Simulation summary

CuPt-ordered GaP0.5As0.5 (space group R3m), neutral P monovacancy (VP), 28-atom supercell by LDA -> computed widest gap in the density of states around EF 0.651 eV, computed gap between the highest occupied and lowest unoccupied levels 0.000 eV [experiment: undoped GaP0.5As0.5 (alloy, F-43m): band gap 2.0 eV (300 K)]
tetragonal ordered AlSb0.25As0.75 (space group P-42m), neutral Al monovacancy (VAl), (001)-oriented, in-plane biaxial strain of +1.5%, supercell size 64 atoms by PBEsol -> computed widest gap in the density of states around EF 0.390 eV, computed gap between the highest occupied and lowest unoccupied levels 0.000 eV